## KTl3F6 (R3)
DFT-HSE06 results
calculated minimum direct energy gap: 4.51 eV
ρ_calc: 6.09 g/cc
decomposition energy (negative if stable): 12 meV/atom

## lead selenide (R3c, rhombohedral)
r²SCAN+rVV10 results
calculated minimum direct energy gap: 1.32 eV
measured: PbSe (rocksalt, Fm-3m): smallest direct gap 0.29 eV (300 K, direct)

## Tl3O3F (Pm)
DFT-HSE06 results
calculated minimum direct energy gap: 1.38 eV

## Be2(BO3)F (R32)
DFT-PBE results
calculated minimum direct energy gap: 6.46 eV

## Cs34Sr7S24 (P1, triclinic)
DFT-HSE06 results
calculated minimum direct energy gap: 2.95 eV

## Li5Cu3S4 (P-42m, tetragonal)
r²SCANh results
calculated minimum direct energy gap: 2.76 eV
ρ_calc: 3.49 g/cc
decomposition energy (negative if stable): 30 meV/atom

## Cs2CaSn4 (C2/c, monoclinic)
DFT-HSE06 results
calculated minimum direct energy gap: 1.44 eV

## RbMgBi (P4/nmm, tetragonal)
r²SCAN+rVV10 results
calculated minimum direct energy gap: 0.91 eV

## Ba4CoOS4 (P4/nmm, tetragonal)
DFT-r2SCAN results
calculated minimum direct energy gap: 0.68 eV

## NaCrTc2O6 (R3)
r²SCAN+U results
calculated minimum direct energy gap: 1.82 eV

## AuScO2 (P63/mmc)
DFT-r2SCAN results
calculated minimum direct energy gap: 2.35 eV

## barium calcium carbonate (P-1, triclinic)
DFT-HSE06 results
calculated minimum direct energy gap: 6.82 eV

## potassium orthovanadate (P-1, triclinic)
DFT-HSE06 results
calculated minimum direct energy gap: 5.69 eV

## HeZnTe (F-43m, cubic)
HSEsol results
calculated minimum direct energy gap: 2.84 eV
ρ_calc: 5.46 g/cc
decomposition energy (negative if stable): 145 meV/atom

## NaLi2DyI6 (C2, monoclinic)
r²SCAN+rVV10 results
remark: 4f levels left out
calculated minimum direct energy gap: 3.44 eV

## RbKO (R-3m, rhombohedral)
DFT-HSE06 results
calculated minimum direct energy gap: 3.16 eV

## CsRbTlCl3 (I4/mmm, tetragonal)
DFT-HSE06 results
calculated minimum direct energy gap: 4.96 eV

## CuPS3 (C2221, orthorhombic)
r²SCANh results
calculated minimum direct energy gap: 2.26 eV
ρ_calc: 3.18 g/cc
decomposition energy (negative if stable): 6 meV/atom
measured: CuPS3 (P42/mnm): band gap 2.2 eV (298 K, UV-vis diffuse reflectance)

## monochlorosilane (Cmc21, orthorhombic)
r²SCAN+D4 results
calculated minimum direct energy gap: 6.07 eV

## chromium arsenate (I41md, tetragonal)
PBE+U results
calculated minimum direct energy gap: 0.95 eV

## LaInS3 (Pnma)
DFT-PBE results
calculated minimum direct energy gap: 1.16 eV

## chromium(II) sulfide (R-3, rhombohedral)
DFT-HSE06 results
calculated minimum direct energy gap: 1.62 eV

## sodium manganese dioxide (C2/c, monoclinic)
DFT-HSE06 results
calculated minimum direct energy gap: 2.97 eV

## ruthenium disulfide (I-4m2, tetragonal)
DFT-HSE06 results
calculated minimum direct energy gap: 1.14 eV
measured: RuS2 (Pa-3): smallest direct gap 1.85 eV